1. L10 AuCu [P4/mmm], +2% uniaxial strain along [110]: HSEsol (remark: doubtful: it relaxed to a cell whose proportions differ from the given one's by over 8%) V/N 14.3 Å³ per atom; vs expt.: unstrained AuCu (P4/mmm): volume 14.39 Å³/atom (diffraction)
2. trigonal GeBi4Te7 [P-3m1, #164], -1.6% uniaxial strain along [11-20]: rVV10 V/N 34.6 Å³ per atom
3. tetragonal BeZn3Te4 [I-42m, #121]: DFT (r2SCAN) V/N 27.0 Å³ per atom
4. cubic Pt7Ag [Fm-3m, #225]: AM05 V/N 15.0 Å³ per atom
5. hcp Mg [P63/mmc, #194], -1.2% uniaxial strain along [11-20]: DFT (r2SCAN) V/N 22.4 Å³ per atom; vs expt.: unstrained Mg (P63/mmc): volume 23.24 Å³/atom (diffraction)
6. rhombohedral BeZn4S4Te [R3m, #160], -1.2% uniaxial strain along [11-20]: DFT (PBEsol) V/N 19.7 Å³ per atom
7. Mg2ZnPb3Se3Te3 [P31m]: PET-MAD-S 1.6 (machine-learned potential) V/N 31.2 Å³ per atom
8. L12 TaIr3 [Pm-3m, #221]: DFT (LDA) V/N 14.4 Å³ per atom; vs expt.: volume 14.70 Å³/atom (diffraction)
9. orthorhombic AgCNS [Pnnm, #58], -1.5% biaxial strain in the (001) plane: DFT (PBEsol) V/N 19.5 Å³ per atom; vs expt.: unstrained AgCNS (Pnnm): volume 20.16 Å³/atom (diffraction)
10. monoclinic Al4SeS5 [Cm, #8]: HSE06+D3(BJ) V/N 19.3 Å³ per atom
11. TaNbAsP [Imm2]: DFT (r2SCAN) V/N 16.6 Å³ per atom
12. NiO [P42/mmc]: DFT (PBEsol) V/N 9.6 Å³ per atom; vs expt.: NiO (Fm-3m): volume 9.08 Å³/atom (diffraction)
13. tetragonal LiSbAs2 [I-42d, #122]: DFT (PBEsol) V/N 25.9 Å³ per atom
14. rhombohedral MgAl2TiO6 [R3, #146]: MACE-MPA-0 (machine-learned potential) V/N 9.6 Å³ per atom
15. monoclinic Li2PbO3 [C2/c, #15]: DFT (r2SCAN) V/N 12.6 Å³ per atom
16. tetragonal LaNbSe4 [I41/a, #88]: DFT (PBEsol) V/N 27.5 Å³ per atom
17. TiTaNb2Ge2 [P4mm]: SevenNet-0 (machine-learned potential) V/N 17.2 Å³ per atom
18. Ba4Zn3CdSn4 [Imm2]: MACE-MPA-0 (machine-learned potential) V/N 33.0 Å³ per atom
19. trigonal LaPtSb [P3m1, #156]: DFT (PBEsol) V/N 24.7 Å³ per atom
20. rhombohedral BaRh2Cu [R-3m, #166]: DFT (r2SCAN) V/N 22.7 Å³ per atom
21. orthorhombic SrPb4SeS4 [Imm2, #44]: GAM V/N 29.4 Å³ per atom
22. orthorhombic BeHg3S2Se2 [Fmm2, #42], -1% biaxial strain in the (001) plane: r2SCANh V/N 23.7 Å³ per atom
23. triclinic ZnSbP [P1, #1]: MACE-MPA-0 (machine-learned potential) V/N 23.8 Å³ per atom
24. cubic CuZnGe [F-43m, #216]: DFT (PBEsol) V/N 15.4 Å³ per atom
25. tetragonal Sr3MgIn2 [P4/mmm, #123]: r2SCAN+D4 V/N 34.2 Å³ per atom
26. orthorhombic ScZr2N [Cmmm, #65]: DFT (LDA) V/N 17.2 Å³ per atom
27. CrB-type YGe: hybrid DFT (HSE06) V/N 22.6 Å³ per atom
28. rhombohedral ZnHgTi2O6 [R3, #146]: hybrid DFT (HSE06) V/N 11.2 Å³ per atom
29. trigonal Al4AsSb3 [P3m1, #156], +3% uniaxial strain along [0001]: DFT (r2SCAN) V/N 28.4 Å³ per atom
30. orthorhombic PdSe2 [Pbca, #61], +2% uniaxial strain along [100]: DFT (PBEsol) V/N 19.5 Å³ per atom; vs expt.: unstrained PdSe2 (Pbca): volume 21.20 Å³/atom (diffraction)
31. orthorhombic Cu2CdGeSe2Te2 [Fmm2, #42]: DFT (r2SCAN) V/N 25.8 Å³ per atom
32. tetragonal Al5P4Sb [I-4m2, #119]: DFT (r2SCAN) V/N 22.1 Å³ per atom